Computed values

## 4H hexagonal Ag, (0001) surface plane, 4.7 Å film
MS2 results
work function: 4.6 eV
lab value: Ag (fcc polycrystalline, Fm-3m): work function 4.4 eV (UPS)

## Pd2SiGe (Pmc21, no. 26), (010) surface plane, 12.3 Å film
r2SCAN results
work function: 4.3 eV

## fcc Au, (311) surface plane, 13.8 Å film
PBE results
work function: 5.0 eV
lab value: Au (Fm-3m): work function 5.1 eV (photoelectric)

## Si3CGe2 (I-4m2), (100) surface, 7.2 Å film
LDA results
work function: 4.9 eV